LAK run on VFeRhPt (Pmmm), at 12 GPa (remark: doubtful) finished: net magnetic moment μ = 0.43 Bohr magnetons per atom
DFT (r2SCAN) run on MgGdPd4In2 (R-3m) finished: net magnetic moment μ = 0.89 Bohr magnetons per atom
DFT-PBEsol run on V2CrFe9 (P4/mmm) (remark: doubtful: it relaxed to a cell whose proportions differ from the given one's by over 8%) finished: net magnetic moment μ = 0.59 Bohr magnetons per atom
DFT (LDA) run on W3Co3Pt2 (Pmm2) finished: net magnetic moment μ = 0.46 Bohr magnetons per atom
DFT (r2SCAN) run on PrFeSiGe (Amm2), -3% uniaxial strain along [001], other dimensions held (remark: doubtful) finished: net magnetic moment μ = 0.56 Bohr magnetons per atom
DFT (r2SCAN) run on Cs2CrClBr5 (I4mm), spins alternating (001) planes finished: net magnetic moment μ = 0.00 Bohr magnetons per atom
DFT (LDA) run on Fe2MnNi (Fm-3m), on the lattice of Fe2MnPt finished: net magnetic moment μ = 2.18 Bohr magnetons per atom
MS1 run on Na2MnI6 (Fm-3m) finished: net magnetic moment μ = 0.33 Bohr magnetons per atom
PBEsol+SOC run on NdCuO3 (Pm-3m) finished: net magnetic moment μ = 0.56 Bohr magnetons per atom
vdW-DF-C09 run on ScCo5 (P6/mmm) finished: net magnetic moment μ = 1.07 Bohr magnetons per atom
DFT-PBEsol run on TiCo4Pt (F-43m) finished: net magnetic moment μ = 0.90 Bohr magnetons per atom
PBEsol+SOC run on SrVO3 (P21/m) finished: net magnetic moment μ = 0.20 Bohr magnetons per atom
DFT (LDA) run on Os2Fe4GaSn (Amm2), -1.2% biaxial strain in the (010) plane finished: net magnetic moment μ = 1.07 Bohr magnetons per atom
hybrid DFT (HSE06) run on MnCo2Sn (Fm-3m), +3% uniaxial strain along [110], other dimensions held (remark: doubtful: the cells may be in different spin or electronic states, so their differences needn't come from the stated change) finished: net magnetic moment μ = 1.58 Bohr magnetons per atom [expt.: unstrained MnCo2Sn (Fm-3m): saturation moment per atom 1.27 μB (saturation magnetisation)]
DFT (r2SCAN) run on Ba2FeNbO6 (P4/mmm), P4/mmm order with 33% unlike pairs finished: net magnetic moment μ = 0.48 Bohr magnetons per atom
DFT (r2SCAN) run on CaMgCo2Si2 (P-3m1) finished: net magnetic moment μ = 0.18 Bohr magnetons per atom
DFT (r2SCAN) run on Zr3Fe8Zn (R3m), spins ferromagnetic finished: net magnetic moment μ = 1.15 Bohr magnetons per atom
DFT (r2SCAN) run on CeSF (P4/nmm) finished: net magnetic moment μ = 0.33 Bohr magnetons per atom
optPBE-vdW run on CoFeBi2O8 (Cmmm) (remark: doubtful: the result may owe much to the strain of another method's geometry) finished: net magnetic moment μ = 0.35 Bohr magnetons per atom
DFT-PBEsol run on MnMoFe2As4 (Pm) finished: net magnetic moment μ = 0.54 Bohr magnetons per atom
r2SCAN+rVV10 run on CrAsSe4 (C2/m), spins parallel finished: net magnetic moment μ = 0.37 Bohr magnetons per atom
N12 run on Mn2CoAl (F-43m), -1.5% biaxial strain in the (110) plane (remark: doubtful) finished: net magnetic moment μ = 0.50 Bohr magnetons per atom [expt.: unstrained Mn2CoAl (F-43m): saturation moment per atom 0.5 μB (polycrystal, 5 K, SQUID magnetometry)]
GAM run on BaLaNiAsO6 (Cm) finished: net magnetic moment μ = 0.20 Bohr magnetons per atom
hybrid DFT (HSE06) run on LiFeI4 (P2/m), spins alternating (001) planes (remark: doubtful: a label or description may not fit the structure that was computed) finished: net magnetic moment μ = 0.00 Bohr magnetons per atom